Computed values

| formula | space group | expt. | functional | result |
|---|---|---|---|---|
| Nb3GaCN | P-3m1 | - | r2SCAN | resistivity times mean free path along worst axis 51.2 ×10⁻¹⁶ Ω m² |
| Hf2CoSb | P21/m, No. 11 | - | r2SCAN | electrons per atom (filled shells, Sb 5p) 3.7; band centre from the Fermi level (filled shells, Sb 5p) -3.88 eV |
| C4H6S4 | P21/c, No. 14 | volume = 13.47 Å³/atom (293 K, diffraction) | r2SCAN+rVV10 | volume 12 Å³/atom |
| CsK2SbF6 | R3 | - | r2SCAN | mean Bader basin volume (Cs) 37.0 Å³; mean Bader basin volume (K) 20.3 Å³; mean Bader basin volume (Sb) 20.6 Å³; mean Bader basin volume (F) 17.2 Å³ |